{"compound": "monoclinic Ba-Pd-Pt-Au compound Ba₈PdPt₂Au", "space_group": "P2/m, monoclinic", "method": "DFT (r2SCAN)", "free-carrier plasma frequency [eV]": 1.86, "r.m.s. Fermi speed [×10⁵ m/s]": 3.72, "ρλ [×10⁻¹⁶ Ω m²]": 55.5, "lowest free-carrier plasma energy [eV]": 1.78, "ωp,max [eV]": 1.92, "ρλ along the most favorable axis [×10⁻¹⁶ Ω m²]": 52.0}
{"compound": "Sc3RuZn8", "space_group": "P3m1", "method": "DFT (r2SCAN)", "ruthenium electric field gradient (Vzz) [×10²¹ V/m²]": 1.32, "asymmetry parameter of the electric field gradient at Ru": 0.00, "Ru quadrupolar coupling constant CQ (absolute value) [MHz]": 14.7, "highest Ru NQR frequency [MHz]": 4.40}
{"compound": "hexagonal zirconium nickel tin", "space_group": "P6₃mc, hexagonal", "method": "hybrid DFT (HSE06)", "calculated Eg (with SOC) [eV]": 0.00, "experiment": "ZrNiSn (F-43m): band gap 0.46 eV (activation of high-temperature resistivity)"}
{"compound": "triclinic C₁₆H₂₈N₂NiO₁₀S₄", "space_group": "P-1, triclinic", "method": "r2SCAN+rVV10 shifted to the HSE06 gap", "n∞": 1.81, "high-frequency dielectric constant ε∞": 3.27, "real refractive index (589 nm)": 1.96, "long-wavelength birefringence": 0.420, "birefringence at 589 nm": 0.701, "photon energy hν at the 1 per micron onset of direct absorption [eV]": 2.38}
{"compound": "tetragonal W-Rh-Pd-Pt compound WRhPdPt", "space_group": "P4mm, tetragonal", "method": "DFT (r2SCAN)", "shortest W–Rh bond length [Å]": 2.65, "shortest W–Pt bond length [Å]": 2.74, "first-neighbor distance r(Pd–Pd) [Å]": 2.76}
{"compound": "monoclinic manganese(IV) sulfate", "space_group": "C2/m, monoclinic", "method": "hybrid DFT (HSE06)", "calculated lowest direct bandgap [eV]": 3.18}
{"compound": "monoclinic Ag3 Br2 Cl6 Pd1", "space_group": "C2/m, monoclinic", "method": "DFT (r2SCAN)", "magnetization M [μ_B/atom]": 0.03}
{"compound": "triclinic C₂₄H₃₂FeN₂O₁₀", "space_group": "P-1, triclinic", "method": "r2SCAN+rVV10", "electron effective mass for density of states calculations [m0]": 2.1, "NC (300 K) [per cm³]": 7.9e+19, "spacing of the two lowest conduction bands in the spin channel of the CBM [eV]": 0.24, "opposite-spin CB edge relative to the overall CB minimum [eV]": 0.07, "mh* [m0]": 21, "m*_DOS,h [m0]": 7.5}